[r²SCAN] orthorhombic Hf6Fe5Co (Immm, #71), (001) face, slab thickness = 6.6 Å (remark: doubtful): net magnetic moment μ = 0.53 μB per atom
[BLYP] rhombohedral NiGaSnSiO6 (R3, #146): net magnetic moment μ = 0.18 μB per atom
[HSE06] hexagonal TaCrB4 (P6/mmm, #191), (11-20) face, slab thickness = 9.2 Å (remark: doubtful: the result may owe much to the strain of another method's geometry): net magnetic moment μ = 0.31 μB per atom
[HSE06] MnGa2O4 (Fd-3m) (remark: not the ground state): net magnetic moment μ = 0.71 μB per atom
[PBEsol+U] NaCrSe2 (R3m): net magnetic moment μ = 0.75 μB per atom [measured: NaCrSe2 (R-3m): saturation moment per atom = 0.75 μB (single crystal, in a saturating field, 2 K, SQUID magnetometry)]
[PBEsol] tetragonal RhPd4Ni4 (I4/mmm, #139): net magnetic moment μ = 0.60 μB per atom
[PBEsol] ZrTiSn, (001) slab, with a thickness of about 8 Å, orientation given in the ordered crystal's own axes: net magnetic moment μ = 0.15 μB per atom
[LDA] monoclinic BaRu2O8 (C2/m, #12), (110) face, slab thickness = 9.4 Å: net magnetic moment μ = 0.17 μB per atom
[LDA] tetragonal TaCoNi (I4mm, #107), (100) face, slab thickness = 6.2 Å: net magnetic moment μ = 0.09 μB per atom
[HSE06] monoclinic ferric arsenate (P2_1/c, #14) (remark: not the ground state): net magnetic moment μ = 0.83 μB per atom
[PBEsol] monoclinic Mn2TiS4 (C2/m, #12), (110) face, slab thickness = 9.4 Å: net magnetic moment μ = 0.94 μB per atom
[r²SCAN] Ir2CoAl, (11-20) slab, ~8 Å thick: net magnetic moment μ = 0.50 μB per atom
[r²SCAN+rVV10] monoclinic BaMnAs2O8 (C2/m, #12) (remark: not the ground state): net magnetic moment μ = 0.25 μB per atom
[HSE06] HfMn2P2 (I4/mmm), (100) surface, 5.7 Å film: net magnetic moment μ = 1.42 μB per atom
[HISS] rhombohedral BaVF6 (R-3m, #166), (11-20) face, slab thickness = 7.4 Å: net magnetic moment μ = 0.12 μB per atom
[HSE06] rhombohedral CoAgCu2 (R3m, #160): net magnetic moment μ = 0.49 μB per atom
[HSE12s] FePd2Au (P4/mmm), (110) surface, 5.9 Å film: net magnetic moment μ = 0.99 μB per atom
[PBEsol] tetragonal SmAuBi2 (P4/nmm, #129): net magnetic moment μ = 1.43 μB per atom
[PBEsol+SOC] MoRuIr6Co4 (P-1): net magnetic moment μ = 0.26 μB per atom
[r²SCAN] orthorhombic Ni5Si (Pmmn, #59), (001) face, slab thickness = 9.8 Å: net magnetic moment μ = 0.33 μB per atom
[r²SCAN] monoclinic Mn2Pd4InBi (C2/m, #12): net magnetic moment μ = 1.14 μB per atom
[PBEsol] hexagonal GdPdTl (P-62m, #189), (10-10) face, slab thickness = 13.3 Å: net magnetic moment μ = 2.39 μB per atom
[PBEsol] Ba2CrO3F (P4/nmm), (100) surface, 7.9 Å film: net magnetic moment μ = 0.43 μB per atom
[rMS-RPBEl] hexagonal SRO (P6_3/mmc, #194): net magnetic moment μ = 0.21 μB per atom [measured: SrRuO3 (Pnma): saturation moment per atom = 0.32 μB]
[HISS] zircon-type thulium vanadate: net magnetic moment μ = 0.33 μB per atom
[r²SCAN+D3(BJ)] trigonal vanadium(III) chloride (P-31m, #162), nanosheet, 2 monolayers: net magnetic moment μ = 0.50 μB per atom
[r²SCAN] TiMnGaC (P63mc), (10-10) surface, 10.2 Å film (remark: doubtful: the cell isn't fully relaxed): net magnetic moment μ = 0.76 μB per atom
[r²SCAN] YFe4Sn6 (I-42m), (001) surface, 14.1 Å film: net magnetic moment μ = 0.88 μB per atom
[HSE06] LiCeCu2P2, (11-20) film, about 8 Å thick, with Y for the outermost Ce: net magnetic moment μ = 0.08 μB per atom
[mBEEF] monoclinic Cr2Pd3Pt5 (Pm, #6) (remark: not the ground state): net magnetic moment μ = 0.62 μB per atom
[LAK] FeTaO4 (C2/m): net magnetic moment μ = 0.83 μB per atom
[r²SCAN+rVV10] cubic VCrMnGe (F-43m, #216), (110) face, slab thickness = 6.1 Å (remark: doubtful): net magnetic moment μ = 0.98 μB per atom